formula; symmetry; theory; remark; result; expt.
manganotapiolite (Ta2MnO6); -; hybrid DFT (HSE06); -; "frequency of the highest optical mode at Γ calculated with the HSE06 hybrid functional, neglecting LO–TO splitting 897 1/cm; maximum IR mode intensity calculated with HSE06 3975 km/mol per formula unit; total IR intensity per unit volume (HSE06) 128.56 km/mol per Å³; relative contribution of the most intense peak to the total infrared intensity at the HSE06 level 29 %"; -
AlTe; R3m, #160; HSE06+D3; -; "frequency of the highest optical mode at Γ calculated with the HSE06 hybrid functional, neglecting LO–TO splitting 457 1/cm; HSE06-calculated scattering efficiency S of the strongest Raman band above 50 cm⁻¹ 6340.7 10⁻⁹ per cm and steradian; HSE06 area fraction of the strongest peak in the Raman spectrum 74 %; total Raman scattering efficiency above 50 cm⁻¹ (HSE06, LO modes excluded) 8559.9 10⁻⁹ per cm and steradian; frequency of the highest-intensity Raman-active mode at the HSE06 level 109 1/cm"; -
ZnCuAgSiTe4; I-4, #82; hybrid DFT (HSE06); -; "frequency of the highest optical mode at Γ calculated with the HSE06 hybrid functional, neglecting LO–TO splitting 358 1/cm; maximum IR mode intensity calculated with HSE06 459 km/mol per formula unit; total IR intensity per unit volume (HSE06) 4.85 km/mol per Å³; relative contribution of the most intense peak to the total infrared intensity at the HSE06 level 41 %; frequency ω of the mode with the highest IR intensity at the HSE06 level 334 1/cm"; -
FeN3O3Cl; P6_3mc, #186; HSE06+D3; -; "frequency of the highest optical mode at Γ calculated with the HSE06 hybrid functional, neglecting LO–TO splitting 2007 1/cm; relative contribution of the most intense peak to the total infrared intensity at the HSE06 level 85 %; maximum IR mode intensity calculated with HSE06 4661 km/mol per formula unit; total IR intensity per unit volume (HSE06) 39.33 km/mol per Å³; frequency ω of the mode with the highest IR intensity at the HSE06 level 1854 1/cm"; -
ilmenite-type SnMnO3; R-3, #148; hybrid DFT (HSE06); -; "frequency of the highest optical mode at Γ calculated with the HSE06 hybrid functional, neglecting LO–TO splitting 631 1/cm; maximum IR mode intensity calculated with HSE06 1001 km/mol per formula unit; total IR intensity per unit volume (HSE06) 55.89 km/mol per Å³; relative contribution of the most intense peak to the total infrared intensity at the HSE06 level 30 %"; -
Ga3InSe4; P6_3mc, #186; HSE06+D3; relaxed again to a c axis 6% shorter than its try's; "frequency of the highest optical mode at Γ calculated with the HSE06 hybrid functional, neglecting LO–TO splitting 312 1/cm; relative contribution of the most intense peak to the total infrared intensity at the HSE06 level 38 %; maximum IR mode intensity calculated with HSE06 431 km/mol per formula unit; total IR intensity per unit volume (HSE06) 5.78 km/mol per Å³; frequency ω of the mode with the highest IR intensity at the HSE06 level 217 1/cm"; -
Li2PbGeS4; I-42m; hybrid DFT (HSE06); -; "frequency of the highest optical mode at Γ calculated with the HSE06 hybrid functional, neglecting LO–TO splitting 399 1/cm; maximum IR mode intensity calculated with HSE06 1427 km/mol per formula unit; total IR intensity per unit volume (HSE06) 23.05 km/mol per Å³; relative contribution of the most intense peak to the total infrared intensity at the HSE06 level 37 %; frequency ω of the mode with the highest IR intensity at the HSE06 level 373 1/cm"; -
Sb4S3; Pnma, #62; HSE06+D3; -; "frequency of the highest optical mode at Γ calculated with the HSE06 hybrid functional, neglecting LO–TO splitting 350 1/cm; relative contribution of the most intense peak to the total infrared intensity at the HSE06 level 19 %; maximum IR mode intensity calculated with HSE06 354 km/mol per formula unit; total IR intensity per unit volume (HSE06) 9.77 km/mol per Å³"; -
xanthoconite (Ag3AsS3); -; hybrid DFT (HSE06); -; "frequency of the highest optical mode at Γ calculated with the HSE06 hybrid functional, neglecting LO–TO splitting 388 1/cm; HSE06-calculated scattering efficiency S of the strongest Raman band in the 150–450 cm⁻¹ region 1394.4 10⁻⁹ per cm and steradian; total Raman scattering efficiency in the 150–450 cm⁻¹ range (HSE06, LO modes excluded) 2958.7 10⁻⁹ per cm and steradian; integrated intensity of the strongest Raman peak between 150 and 450 cm⁻¹ relative to the whole spectrum (HSE06) 37 %; wavenumber of the most intense Raman band in the 150–450 cm⁻¹ region at the HSE06 level 387 1/cm"; Ag3AsS3 (R3c): highest zone-centre phonon 364 cm⁻¹ (powder, 77 K, infrared absorption)
delafossite FeAgO2; R-3m, #166; hybrid DFT (HSE06); -; "frequency of the highest optical mode at Γ calculated with the HSE06 hybrid functional, neglecting LO–TO splitting 643 1/cm; maximum IR mode intensity calculated with HSE06 2118 km/mol per formula unit; total IR intensity per unit volume (HSE06) 58.50 km/mol per Å³; relative contribution of the most intense peak to the total infrared intensity at the HSE06 level 72 %; frequency ω of the mode with the highest IR intensity at the HSE06 level 306 1/cm"; highest zone-centre phonon 645 cm⁻¹ (3R delafossite, single crystal, 300 K, Raman spectroscopy)
Cr4FeMgO8; F-43m, #216; hybrid DFT (HSE06); -; "frequency of the highest optical mode at Γ calculated with the HSE06 hybrid functional, neglecting LO–TO splitting 695 1/cm; maximum IR mode intensity calculated with HSE06 6012 km/mol per formula unit; total IR intensity per unit volume (HSE06) 68.99 km/mol per Å³; relative contribution of the most intense peak to the total infrared intensity at the HSE06 level 60 %; frequency ω of the mode with the highest IR intensity at the HSE06 level 468 1/cm"; -
RbZnScTe3; Cmcm; hybrid DFT (HSE06); -; "frequency of the highest optical mode at Γ calculated with the HSE06 hybrid functional, neglecting LO–TO splitting 240 1/cm; HSE06-calculated scattering efficiency S of the strongest Raman band above 50 cm⁻¹ 749.5 10⁻⁹ per cm and steradian; total Raman scattering efficiency above 50 cm⁻¹ (HSE06, LO modes excluded) 1741.1 10⁻⁹ per cm and steradian; HSE06 area fraction of the strongest peak in the Raman spectrum 43 %"; -
Ga4CdAs4S; R3m, #160; hybrid DFT (HSE06); -; "frequency of the highest optical mode at Γ calculated with the HSE06 hybrid functional, neglecting LO–TO splitting 354 1/cm; maximum IR mode intensity calculated with HSE06 917 km/mol per formula unit; total IR intensity per unit volume (HSE06) 10.52 km/mol per Å³; relative contribution of the most intense peak to the total infrared intensity at the HSE06 level 37 %; frequency ω of the mode with the highest IR intensity at the HSE06 level 268 1/cm"; -
V2HfO7; Pa-3, #205; hybrid DFT (HSE06); -; "frequency of the highest optical mode at Γ calculated with the HSE06 hybrid functional, neglecting LO–TO splitting 1078 1/cm; HSE06-calculated scattering efficiency S of the strongest Raman band above 50 cm⁻¹ 412.7 10⁻⁹ per cm and steradian; total Raman scattering efficiency above 50 cm⁻¹ (HSE06, LO modes excluded) 967.4 10⁻⁹ per cm and steradian; HSE06 area fraction of the strongest peak in the Raman spectrum 43 %; frequency of the highest-intensity Raman-active mode at the HSE06 level 821 1/cm"; -
CNI; R3m, #160; HSE06+D3; -; frequency of the highest optical mode at Γ calculated with the HSE06 hybrid functional, neglecting LO–TO splitting 2273 1/cm; highest zone-centre phonon 2172 cm⁻¹ (78 K, Raman)
orthorhombic SrH2; -; hybrid DFT (HSE06); -; "frequency of the highest optical mode at Γ calculated with the HSE06 hybrid functional, neglecting LO–TO splitting 1071 1/cm; HSE06-calculated scattering efficiency S of the strongest Raman band above 50 cm⁻¹ 100.9 10⁻⁹ per cm and steradian; total Raman scattering efficiency above 50 cm⁻¹ (HSE06, LO modes excluded) 270.1 10⁻⁹ per cm and steradian; HSE06 area fraction of the strongest peak in the Raman spectrum 37 %; frequency of the highest-intensity Raman-active mode at the HSE06 level 681 1/cm"; -
layered CoLiO2; -; hybrid DFT (HSE06); -; "frequency of the highest optical mode at Γ calculated with the HSE06 hybrid functional, neglecting LO–TO splitting 632 1/cm; maximum IR mode intensity calculated with HSE06 1400 km/mol per formula unit; total IR intensity per unit volume (HSE06) 75.93 km/mol per Å³; relative contribution of the most intense peak to the total infrared intensity at the HSE06 level 58 %; frequency ω of the mode with the highest IR intensity at the HSE06 level 566 1/cm"; highest zone-centre phonon 595 cm⁻¹ (rhombohedral layered, Raman spectroscopy)
SnAg2TeSe2; Cmc2_1, #36; HSE06+D3; -; "frequency of the highest optical mode at Γ calculated with the HSE06 hybrid functional, neglecting LO–TO splitting 263 1/cm; relative contribution of the most intense peak to the total infrared intensity at the HSE06 level 28 %; maximum IR mode intensity calculated with HSE06 168 km/mol per formula unit; total IR intensity per unit volume (HSE06) 3.59 km/mol per Å³"; -
2H delafossite CoAgO2; -; hybrid DFT (HSE06); -; "frequency of the highest optical mode at Γ calculated with the HSE06 hybrid functional, neglecting LO–TO splitting 713 1/cm; HSE06-calculated scattering efficiency S of the strongest Raman band above 50 cm⁻¹ 208.8 10⁻⁹ per cm and steradian; total Raman scattering efficiency above 50 cm⁻¹ (HSE06, LO modes excluded) 338.2 10⁻⁹ per cm and steradian; HSE06 area fraction of the strongest peak in the Raman spectrum 62 %; frequency of the highest-intensity Raman-active mode at the HSE06 level 517 1/cm"; -
Mn2Sm2O7; Fd-3m, #227; hybrid DFT (HSE06); -; frequency of the highest optical mode at Γ calculated with the HSE06 hybrid functional, neglecting LO–TO splitting 687 1/cm; -
Zn2OSe; I-42d; hybrid DFT (HSE06); -; "frequency of the highest optical mode at Γ calculated with the HSE06 hybrid functional, neglecting LO–TO splitting 455 1/cm; maximum IR mode intensity calculated with HSE06 882 km/mol per formula unit; total IR intensity per unit volume (HSE06) 28.77 km/mol per Å³; relative contribution of the most intense peak to the total infrared intensity at the HSE06 level 46 %; frequency ω of the mode with the highest IR intensity at the HSE06 level 404 1/cm"; -
SnIn2Se; I-42d, #122; HSE06+D3; -; frequency of the highest optical mode at Γ calculated with the HSE06 hybrid functional, neglecting LO–TO splitting 208 1/cm; -
MnGe2O6; P4_2/mnm, #136; hybrid DFT (HSE06); -; "frequency of the highest optical mode at Γ calculated with the HSE06 hybrid functional, neglecting LO–TO splitting 846 1/cm; maximum IR mode intensity calculated with HSE06 3213 km/mol per formula unit; total IR intensity per unit volume (HSE06) 115.75 km/mol per Å³; relative contribution of the most intense peak to the total infrared intensity at the HSE06 level 33 %; frequency ω of the mode with the highest IR intensity at the HSE06 level 524 1/cm"; -
stannite ZnCu2SiTe4; -; hybrid DFT (HSE06); -; "frequency of the highest optical mode at Γ calculated with the HSE06 hybrid functional, neglecting LO–TO splitting 365 1/cm; maximum IR mode intensity calculated with HSE06 404 km/mol per formula unit; total IR intensity per unit volume (HSE06) 4.70 km/mol per Å³; relative contribution of the most intense peak to the total infrared intensity at the HSE06 level 40 %; frequency ω of the mode with the highest IR intensity at the HSE06 level 337 1/cm"; -